DFT results

AlInO₃ [P6₃/mmc, No. 194], (0001) biaxial strain, ε = +0.75% by DFT (r2SCAN) → hole mass (harmonic mean over directions) 1.446 m_e, energy relative to the unstrained cell 1.182 meV/atom, mean in-plane stress, positive in tension 2.516 GPa
elemental silicon-XII by PET-OMat-S (machine-learned potential) → volume 18.2 Å³ per atom [experiment: Si (Fd-3m): volume 20.02 Å³/atom (300 K, diffraction)]